DFT results

At the DFT-PBEsol level, a (100) slab of calcium nickel germanide CaNi2Ge2 (space group I4/mmm, No. 139) (4.0 Å slab) shows an average nearest-neighbor distance ⟨d_NN⟩ of 2.396 Å, an extent of the slab's atomic coordinates along the surface normal of 2.563 Å and a shortest interatomic distance d_min of 2.310 Å. When C (graphene, P63/mmc) is measured, the work function is 4.34 eV (monolayer, film). According to DFT (LDA), a sheet of graphite (C) (space group P63/mmc) (2 layers) has a WF of 4.58 eV. According to MACE-MPA-0 (machine-learned potential), TaRuCoAl intermetallic (space group P4mm, No. 99) has a volume per atom of 14.0 Å³/atom. At the PBE+D3(BJ) level, a sheet of LiPO2H2 (space group C2/m) (1 layer) shows a cleavage energy of 0.23 J/m^2. According to DFT-PBEsol, Ti_Sc (site 2 of 3) in scandium aluminum nitride Sc5AlN6 (space group P2/m, No. 10) (1 in every 10 substituted) has an a-axis length of 5.378 Å, a cell length b of 3.101 Å, a c-axis lattice parameter of 7.598 Å, an average distance from the dopant site to its 6 nearest neighbors of 2.157 Å and a relative change in mean atomic volume of -1.761 %. At the DFT (LDA) level, a neutral Cu interstitial in hexagonal-diamond Ge (space group P63/mmc) (48-atom cell, from the pure elements) (remark: doubtful: it includes the strain energy of another functional's geometry) shows a ΔE_f of 1.69 eV. According to r2SCAN+D3(BJ), a free-standing 2D crystal of W2SSe3 (space group C2/m, No. 12) (2 monolayers) has a computed direct band gap of 1.626 eV. At the DFT-PBEsol level, Tl2Pt4P3I3 (space group P3m1, No. 156) shows a formation energy per atom of -0.27 eV per atom. According to DFT-PBEsol, a (10-10)-oriented wurtzite BN surface (11.0 Å slab) has an ionization potential of 6.33 eV. At the DFT-r2SCAN level, S_Se⁰ (site 1 of 3) in Zn6S2Se3Te (space group P3m1, No. 156) (pure-element reservoirs, 36-atom supercell) shows a ΔE_f of -0.22 eV. At the rSCAN level, a (010) slab of W5Mo intermetallic (space group Cmmm, No. 65) (9.0 Å slab) (remark: doubtful: it includes the strain energy of another functional's geometry) shows a surface energy γ of 3.38 J/m^2. According to HSE06@PBE, a (11-20) slab of indium aluminum phosphide InAl2P3 (space group P3m1, No. 156) (4.0 Å slab) has a CBM depth below vacuum of 3.43 eV.